Computed values

cubic Ge6SiO8 [F-43m, no. 216] was studied in r²SCAN, where its cell volume per atom equals 16 Å³/atom. Within r²SCAN, tetragonal CuGa3As2Te2 [P-4m2, no. 115] (biaxially strained by +1% in the (110) plane) is found to have a cell volume per atom of 25 Å³/atom. In2O3 [P63/mmc] was studied in HSE06, where its cell volume per atom equals 13 Å³/atom. In the lab, In2O3 (R-3c) shows a volume of 12.61 Å³/atom (diffraction). hexagonal LaTlSSe [P-6m2, no. 187] was studied in SevenNet-l3i5 (machine-learned potential), where its cell volume per atom equals 31 Å³/atom. trigonal CrTiAs2 [P-3m1, no. 164] was studied in r2SCAN+rVV10, where its cell volume per atom equals 17 Å³/atom. Within SevenNet-0+D3(BJ) (machine-learned potential), orthorhombic perovskite scandium aluminate is found to have a cell volume per atom of 9 Å³/atom. Experimentally, ScAlO3 (Pnma) has a volume of 9.30 Å³/atom (283 K, diffraction). Within r²SCAN, tetragonal Rb2NaLiS2 [P-4m2, no. 115] is found to have a cell volume per atom of 26 Å³/atom. Within r²SCAN, InAl2As2Sb [Pm] is found to have a cell volume per atom of 27 Å³/atom. Within HSE06, tetragonal In2SnSe [I-42d, no. 122] is found to have a cell volume per atom of 33 Å³/atom. Within PET-OMAD-S (machine-learned potential), tetragonal ScTiCu4GeAl [P4/mmm, no. 123] is found to have a cell volume per atom of 14 Å³/atom. Within PET-OMAD-S (machine-learned potential), monoclinic SrCa4CdS6 [C2/m, no. 12] is found to have a cell volume per atom of 23 Å³/atom. orthorhombic CaYAgTe3 [Cmcm, no. 63] was studied in PET-MAD-S 1.6 (machine-learned potential), where its cell volume per atom equals 30 Å³/atom.